r2SCAN+D3(BJ) gives a sheet of InGaS2 (P63mc) (3 layers) a calculated smallest direct gap of 1.481 eV.

HSE06@PBE predicts that Ba2PCl (R-3m, no. 166) has a calculated smallest direct gap of 1.696 eV.

PBE+D4 predicts that the (110) facet of B2 rubidium iodide (12.3-Å-thick slab) has a calculated smallest direct gap of 3.239 eV. In the lab, bulk RbI (Fm-3m) shows a band gap of 6.24 eV (from Wannier series limit, n=1 and 2 lines, optical exciton series).

HSE06@PBE gives the (0001) facet of low quartz (silica) (11.0-Å-thick slab) a calculated smallest direct gap of 5.504 eV. In the lab, bulk SiO2 (P42/mnm) shows an optical gap of 8.75 eV (single crystal, 290 K, optical absorption threshold).

LDA predicts that Al5InP3As3 (Cm) has a calculated smallest direct gap of 1.651 eV.

PBE gives the (10-10) facet of GaNbC2 (P63mc, no. 186) (5.9-Å-thick slab) a calculated smallest direct gap of 0.256 eV.

HSE06@PBE gives the (010) facet of In2AlAs3 (Imm2, no. 44) (6.3-Å-thick slab) a calculated smallest direct gap of 1.578 eV.

LDA gives the (0001) facet of α-gallium oxide (R-3c, no. 167) (4.5-Å-thick slab) a calculated smallest direct gap of 2.223 eV. When bulk Ga2O3 (corundum, R-3c) is measured, the smallest direct gap is 5.32 eV.

HSE06 gives the (010) surface of In2AlPSb2 (Imm2) (11.0 Å film) (remark: doubtful: the step to a band edge, which was taken from another method's bands, may not hold here) a calculated smallest direct gap of 1.050 eV.

rev-vdW-DF2 gives germanium monosulfide (R3m, no. 160) a calculated smallest direct gap of 0.448 eV. When GeS (Pnma) is measured, the smallest direct gap is 1.59 eV (single crystal, 295 K, photoreflectance).

r2SCAN+D3(BJ) predicts that wurtzite AlP (P63mc) has a calculated smallest direct gap of 2.914 eV. Experiment gives AlP (zincblende, F-43m) a smallest direct gap of 3.62 eV (298 K).

HSE06@PBE predicts that Al2SeS (R3m, no. 160) has a calculated smallest direct gap of 3.239 eV.

PW91 predicts that the (11-20) facet of InAlP2 (P3m1, no. 156) (18.0-Å-thick slab) has a calculated smallest direct gap of 1.601 eV. In the lab, Al0.5In0.5P (alloy, F-43m) shows a smallest direct gap of 2.69 eV (film, 5 K).

rev-vdW-DF2 predicts that a sheet of Sb3GaSeS3Te2 (Cm) (1 layer) has a calculated smallest direct gap of 0.579 eV.

HSE06@PBE gives aluminum nitride (F-43m, no. 216) a calculated smallest direct gap of 5.581 eV. In experiments on AlN (F-43m), the smallest direct gap is 5.93 eV (film, spectroscopic ellipsometry).

PBE predicts that the (010) surface of Mg3ZnO4 (C2/m) (4.5 Å film) has a calculated smallest direct gap of 0.577 eV.

PBE+D3 predicts that the (110) facet of zinc-blende gallium phosphide (F-43m, no. 216) (9.6-Å-thick slab) has a calculated smallest direct gap of 1.692 eV. Measurements on bulk GaP (F-43m) find a smallest direct gap of 2.8 eV.

PBE+D3(BJ) predicts that Mo2S3Se (Pmn21, no. 31) has a calculated smallest direct gap of 1.292 eV.

HSEsol predicts that the (0001) facet of 4H-germanium (13.3 Å thick hydrogen-passivated film) has a calculated smallest direct gap of 0.709 eV.

PW91 predicts that the (001) surface of MgO (Fm-3m) (10.5 Å film) has a calculated smallest direct gap of 3.603 eV. Measurements on bulk MgO (Fm-3m) find a band gap of 7.8 eV (direct).

PBE+D3(BJ) predicts that α-tellurium dioxide has a calculated smallest direct gap of 2.485 eV. Experiment gives TeO2 (P43212) a smallest direct gap of 3.79 eV (alpha-TeO2 (paratellurite), powder, diffuse reflectance spectroscopy).

PBEsol predicts that the (11-20) surface of CuGaTe2 (R-3m) (4.0 Å film) has a calculated smallest direct gap of 1.339 eV. When bulk CuGaTe2 (I-42d) is measured, the band gap is 1.2 eV.

LDA predicts that the (11-20) surface of Cd2SeTe (P3m1) (8.8 Å film) has a calculated smallest direct gap of 1.446 eV.

PBEsol gives RuTeSe (Pmn21, no. 31) a calculated smallest direct gap of 1.117 eV.